DFT results

| Compound | Symmetry | Method | Remark | Result | experiment |
|---|---|---|---|---|---|
| K4NiO4 | I-42m, #121 | r2SCAN | the magnetic order is undecided | largest atomic moment 1.97 μB; magnetisation 0.00 T; lead of parallel spins over the best other order 0.0 meV per magnetic atom | - |
| AgMgVF6 | Imma, #74 | r2SCAN | - | largest atomic moment 1.52 μB; magnetisation 0.00 T; lead of parallel spins over the best other order -2 meV per magnetic atom | - |
| KBaFe2O6 | P4/mmm | r2SCAN | - | largest atomic moment 3.04 μB; magnetisation 0.80 T; size of the spin polarisation at Fermi level 43 %; lead of parallel spins over the best other order 76.9 meV per magnetic atom | - |
| FeCoP | Pnma, #62 | PBE | - | largest atomic moment 1.73 μB; magnetisation 0.73 T; size of the spin polarisation at Fermi level 10 %; lead of parallel spins over the best other order 101 meV per magnetic atom | - |
| Cs12Fe2Mo4O21 | P1 | r²SCAN+U | - | largest atomic moment 3.49 μB; magnetisation 0.00 T; lead of parallel spins over the best other order -185 meV per magnetic atom | - |
| PuPdAs | P63/mmc, #194 | r2SCAN | - | largest atomic moment 4.99 μB; magnetisation 0.00 T; size of the spin polarisation at Fermi level 0.0 %; lead of parallel spins over the best other order -14 meV per magnetic atom | - |
| FeNbO4 | Pnc2, #30 | r2SCAN | - | largest atomic moment 3.86 μB; magnetisation 0.00 T; lead of parallel spins over the best other order -104 meV per magnetic atom | - |
| ZrCoSi | P4/nmm | r2SCAN | the magnetic order is undecided | largest atomic moment 0.46 μB; magnetisation 0.00 T; size of the spin polarisation at Fermi level 0.0 %; lead of parallel spins over the best other order -1.1 meV per magnetic atom | - |
| MnS | P4/nmm, #129 | r²SCAN+rVV10 | - | largest atomic moment 3.99 μB; magnetisation 0.00 T; lead of parallel spins over the best other order -374 meV per magnetic atom | MnS (α, Fm-3m): ordered moment 5 μB (for Mn, 4.2 K) |
| Sr2YCu2NbO8 | P4/mmm, #123 | r2SCAN | - | largest atomic moment 0.51 μB; magnetisation 0.00 T; lead of parallel spins over the best other order -66 meV per magnetic atom | - |
| Ni2(PO4)Cl | I41/amd | r²SCAN+U | - | largest atomic moment 1.67 μB; magnetisation 0.00 T; lead of parallel spins over the best other order -17.3 meV per magnetic atom | - |
| ThMnCo2Ni2 | Cmmm, #65 | r2SCAN | - | largest atomic moment 3.36 μB; magnetisation 0.88 T; size of the spin polarisation at Fermi level 50 %; lead of parallel spins over the best other order 13.5 meV per magnetic atom | - |
| Co3NiPtCu | C2, #5 | r2SCAN | - | largest atomic moment 2.07 μB; magnetisation 1.14 T; size of the spin polarisation at Fermi level 65 %; lead of parallel spins over the best other order 103.4 meV per magnetic atom | - |
| CmVO4 | I41/amd | r2SCAN | - | largest atomic moment 6.44 μB; magnetisation 0.00 T; lead of parallel spins over the best other order -12 meV per magnetic atom | - |
| K2RuTaO6 | P4/mmm, #123 | HSE06 | - | largest atomic moment 1.47 μB; magnetisation 0.00 T | - |
| CeAlSi | I41md | r2SCAN | - | largest atomic moment 0.96 μB; magnetisation 0.00 T; size of the spin polarisation at Fermi level 0.0 % | ordered moment 1.2 μB (single crystal, for Ce, 1.4 K, single-crystal neutron diffraction) |
| MnF3 | Fmmm, #69 | r²SCAN+U | - | largest atomic moment 3.13 μB; magnetisation 0.00 T; lead of parallel spins over the best other order -5 meV per magnetic atom | MnF3 (monoclinic, C2/c): ordered moment 4 μB (for Mn, neutron diffraction) |
| C14 Laves phase TiFe2 | P63/mmc | r2SCAN | - | largest atomic moment 2.56 μB; magnetisation 1.00 T; size of the spin polarisation at Fermi level 11 % | ordered moment 1.4 μB (for Fe, the largest, on the 6h site, at 4 K) |
| AgNiF4 | P21/c, #14 | r²SCAN+rVV10 | the magnetic order is undecided | largest atomic moment 1.48 μB; magnetisation 0.17 T; size of the spin polarisation at Fermi level 96 %; lead of parallel spins over the best other order 0.0 meV per magnetic atom | - |
| LiSrLaFeO6 | Cm, #8 | r²SCAN+U | - | largest atomic moment 2.64 μB; magnetisation 0.21 T | - |
| MnTa4N5 | Cmcm, #63 | r2SCAN | - | largest atomic moment 3.42 μB; magnetisation 0.00 T; size of the spin polarisation at Fermi level 0.0 % | - |
| U2CSe2 | Pnma, #62 | r²SCAN+rVV10 | - | largest atomic moment 2.11 μB; magnetisation 0.45 T; size of the spin polarisation at Fermi level 100 %; lead of parallel spins over the best other order 24 meV per magnetic atom | - |
| BaGd2O4 | Cmcm, #63 | r2SCAN | - | largest atomic moment 6.83 μB; magnetisation 0.00 T; lead of parallel spins over the best other order -3 meV per magnetic atom | - |
| K3Ni4F12 | Im-3m | r2SCAN | - | largest atomic moment 1.81 μB; magnetisation 0.00 T; size of the spin polarisation at Fermi level 0.0 %; lead of parallel spins over the best other order -56 meV per magnetic atom | - |